Simulation summary

## infinite-layer CaCuO₂
DFT (PBEsol) results
V/N: 11.6 Å³/atom

## orthorhombic ordered W₀.₂₅Mo₀.₇₅Ru₃ (Pmm2), -3% [001] uniaxial strain, lateral dimensions fixed
DFT (PBEsol) results
density of states within about 0.4 eV of the Fermi energy: 0.917 states/eV per atom
applied uniaxial stress (σ > 0 for tension): -18.85 GPa

## tetragonal LiAg₂Al (P4/mmm), (001) in-plane biaxial strain of +1.5%
MACE-MPA-0 (machine-learned potential) results
V/N: 16.3 Å³/atom
measured: unstrained LiAg2Al (Fm-3m): volume 15.74 Å³/atom (diffraction)

## monoclinic Cu₂Al₂Se₃Te (C2), +1.6% [100] uniaxial strain, lateral dimensions fixed
DFT (PBE) results
electron band mass: 0.10 m0

## monoclinic ordered Ta₀.₂Nb₀.₈C (C2/m), -3% axial strain in the [010] direction
DFT (PBEsol) results
density of states within about 0.2 eV of the Fermi energy: 0.341 states/eV per atom
E_strain: 15.55 meV/atom
applied uniaxial stress (σ > 0 for tension): -15.65 GPa

## ZrSi5N8 (I-4)
PET-OMat-S (machine-learned potential) results
remark: without LO-TO splitting
highest-frequency Γ mode without LO–TO splitting: 939 cm-1

## cubic ordered Sn₀.₆₂₅Ge₀.₃₇₅ (P4̄3m), (001) biaxial strain, ε∥ = +2.4%, ε⊥ = 0
DFT (PBE) results
density of states within about 0.2 eV of the Fermi energy: 0.099 states/eV per atom
E_strain: 10.27 meV/atom
average in-plane normal stress (+ tensile, − compressive): 1.997 GPa

## orthorhombic Ho₂DyMn (Pnma)
DFT (PBE) results
remark: 4f levels left out
calculated band gap on the k-point mesh, which may exceed the true gap (0 if below 0.1 eV): 0.00 eV